Simulation summary

Ni2AgSi in Fm-3m by PBE (remark: doubtful: it includes the strain energy of another functional's geometry) -> formation enthalpy -0.1 eV/atom
BN in F-43m by GFN1-xTB (tight binding) -> G_Hill 359.4 GPa, Young's modulus E in the Hill approximation 824.7 GPa, C11 752.0 GPa, C12 208.6 GPa, C44 433.4 GPa, Poisson's ratio (Hill) 0.147 [measured: shear modulus 405 GPa (cubic, polycrystal, 298 K, binderless sintered, grain size 2-12 um), Young's modulus 909 GPa (cubic (c-BN)), C11 820 GPa, C12 190 GPa, C44 480 GPa (cubic), Poisson's ratio 0.15 (cubic)]